crystal & space group & system & observed & functional & remark & result \\
\hline
AlNi$_2$Ti$_2$P & R3m, no. 160 & - & - & DFT (PBE) & - & lattice constant a 3.961 Å; lattice constant c 19.51 Å; density 5.096 g/cm³; mean distance to the nearest neighbour 2.392 Å \\
wurtzite AlN & - & - & - & r2SCAN meta-GGA & - & lowest optical phonon at the zone centre (negative if imaginary) 249.5 cm⁻¹ \\
MnInGaO4 & R3m & - & - & SevenNet-l3i5 (machine-learned potential) & not the ground state & lowest optical phonon at the zone centre (negative if imaginary) 80.35 cm⁻¹ \\
TaW3S8 & Pmm2 & -1% biaxial strain in the (010) plane & - & DFT-LDA & - & theoretical band gap 0.00 eV \\
NbTaC$_2$ & P$\bar{6}$m2, no. 187 & - & - & PET-OMAD-S (machine-learned potential) & - & formation energy -0.44 eV per atom \\
AuSbTe$_2$ & P3m1, no. 156 & - & - & DFT (PBEsol) & - & volume 34.6 Å³ per atom \\
Ba$_2$F$_2$ClI & P4mm, no. 99 & +0.5% uniaxial strain along [110] & - & DFT (PBEsol) & - & static dielectric constant 9.2 \\
Mn$_2$Cd$_4$S$_3$Se$_3$ & P3m1, no. 156 & on the lattice of Cd4Zn2S3Se3 & - & PBEsol+U & - & magnetic moment 0.83 μB per atom \\
wurtzite InP & P63mc & +3% uniaxial strain along [0001] & InP (P63mc): electron mass 0.078 m_e (nanostructure, along c, magneto-photoluminescence up to 29 T) & revPBE & doubtful: the gap is so narrow that the bands may be inverted & electron effective mass 0.03 electron masses \\
MoWTe$_4$ & Pmma, no. 51 & +1% uniaxial strain along [001] & - & PBE0@PBE & - & theoretical band gap 1.80 eV \\
Co$_2$PF & R$\bar{3}$m, no. 166 & at 6 GPa & - & DFT (PBE) & - & density of states within about 0.2 eV of the Fermi level 0.688 states/eV per atom; mean Fermi velocity 2.703 10⁵ m/s \\
AlB2-type MgB$_2$ & P6/mmm, no. 191 & - & formation enthalpy -55.66 kJ/mol (calorimetry) & revPBE & - & formation energy -0.13 eV per atom \\
YTaO4 & P-4m2 & - & YTaO4 (C2/c): optical gap 5.0 eV (single crystal, absorption edge from Tauc plots of polarized transmittance) & mBJ & - & theoretical smallest direct gap 4.238 eV \\
HfAl$_2$SrO$_6$ & P4/mmm, no. 123 & - & - & DFT (PBE) & - & electron effective mass 0.58 electron masses \\
vacancy-ordered double perovskite Cs2SnCl6 & Fm-3m & - & optical gap 3.97 eV (cubic vacancy-ordered double perovskite, powder, UV-visible reflectance/absorption) & HSE03 & - & theoretical band gap 3.72 eV \\
AlGaO$_3$ & Pm$\bar{3}$m, no. 221 & - & - & DFT (PBEsol) & - & volume 9.6 Å³ per atom \\
SnGe & I$\bar{4}$m2, no. 119 & +1.2% uniaxial strain along [110] & - & GFN1-xTB (tight binding) & - & volume 20.1 Å³ per atom \\
SnSi$_4$C$_5$ & R3m, no. 160 & - & - & DFT (PBEsol) & - & lattice constant a 3.175 Å; lattice constant c 39.17 Å; density 4.239 g/cm³; mean distance to the nearest neighbour 1.901 Å \\
Cr3InN & Pm-3m & - & - & DFT-LDA & - & bulk modulus 264 GPa \\
PbFCl-type BaFI & - & - & - & PBEsol+D3(BJ) & - & theoretical band gap 3.77 eV \\
PbSnGe$_3$SiN$_8$ & Pm, no. 6 & - & - & optB88-vdW & - & formation energy 0.05 eV per atom \\
GaLaMg & P$\bar{6}$2m, no. 189 & - & a = 7.602, c = 4.596 Å & DFT (PBEsol) & - & density 5.226 g/cm³; mean distance to the nearest neighbour 2.989 Å; lattice constant a 7.481 Å; lattice constant c 4.581 Å; mean distance from the La site to its 15 nearest neighbours 3.503 Å \\
Ta3TiSi4 & Pm-3m & - & - & DFT (PBE) & - & density of states within about 0.2 eV of the Fermi level 0.607 states/eV per atom \\
LuGaYN3 & Imm2 & at 3 GPa & - & DFT (PBE) & - & longest distance from Y to its first shell of neighbours 2.412 Å; change in volume -1.724 % \\
In3Al3N4As2 & P3m1 & - & - & HSE06 hybrid DFT & - & theoretical band gap 0.00 eV \\
ScGaO$_3$ & R3c, no. 161 & -0.8% uniaxial strain along [11-20] & - & DFT (PBE) & doubtful & hole mass (harmonic mean over directions) 2.027 m_e \\
AlInN$_2$ & P3m1, no. 156 & - & Al0.5In0.5N (alloy, wurtzite, P63mc): optical gap 2.56 eV (film, sputtered on sapphire, degenerate n-type 10^20-10^21 cm-3, Burstein-Moss shifted) & HSE06@PBE & - & theoretical band gap 2.05 eV \\
Ga$_2$PAs & P3m1, no. 156 & - & - & GFN1-xTB (tight binding) & - & volume 23.2 Å³ per atom \\
SnZrSr$_2$O$_6$ & P4/m, no. 83 & - & - & HSE06@PBE & - & theoretical smallest direct gap 5.708 eV \\
tetragonal TiBaO$_3$ & - & +0.5% uniaxial strain along [001] & - & PET-OMAD-S (machine-learned potential) & - & energy relative to the unstrained cell 0.092 meV/atom; uniaxial stress, positive in tension 0.437 GPa \\
Ti$_3$ZrO$_8$ & Cm, no. 8 & - & - & DFT (PBE) & doubtful & electron effective mass 2.42 electron masses \\
Co$_4$Fe$_3$Lu$_2$B$_3$ & P6/mmm, no. 191 & - & - & DFT (PBE) & - & volume 11.6 Å³ per atom \\